monoclinic copper silver selenide (space group C2/m, No. 12)
functional: r²SCAN+rVV10
D_calc: 7.26 g cm⁻³
energy relative to competing phases: 22 meV/atom
cohesive energy: 3.45 eV atom⁻¹
density of states at the Fermi level: 0.08 per eV per atom
observed: AgCuSe (eucairite (orthorhombic)): density = 7.887 g/cm³ (298 K, X-ray diffraction)

monoclinic boron carbide (space group Cm, No. 8)
functional: AFQMC on cohesion (against r²SCAN+rVV10)
AFQMC correction to E_coh: -0.28 eV atom⁻¹

rhombohedral Mg3O8 (space group R-3m, No. 166)
functional: r²SCAN+rVV10
maximum local magnetic moment: 0.22 Bohr magnetons
magnetic polarization J: 0.00 T
energy gain of the FM state over the most stable alternative spin configuration: -4 meV per magnetic atom

monoclinic SiPN3 (space group Cc, No. 9), compare: mixture
functional: LDA against the same mixture
LDA energy relative to the mixture of competing phases: 11 meV/atom

monoclinic NaK2SbS3 (space group Cc, No. 9)
functional: r²SCAN, static, by perturbation theory
d_powder(ω = 0): 7.25 pm/V
max. static d_eff (all polarizations parallel): 16.55 pm/V

gamma-cadmium hydroxide
functional: HSE06 hybrid DFT
computed bandgap: 3.45 eV
observed: Cd(OH)2 (P-3m1): band gap = 4.45 eV (nanostructure, 40 nm, optical absorption)

NiPd4Cu3 (space group Im-3m)
functional: r2SCAN meta-GGA
D_calc: 10.64 g cm⁻³

tetragonal rubidium tetrachloroferrate(III) (space group I-42m, No. 121)
functional: r²SCAN+rVV10
V/N: 32.0 A^3/atom
observed: RbFeCl4 (Pnma): volume = 31.08 Å³/atom (293 K, diffraction)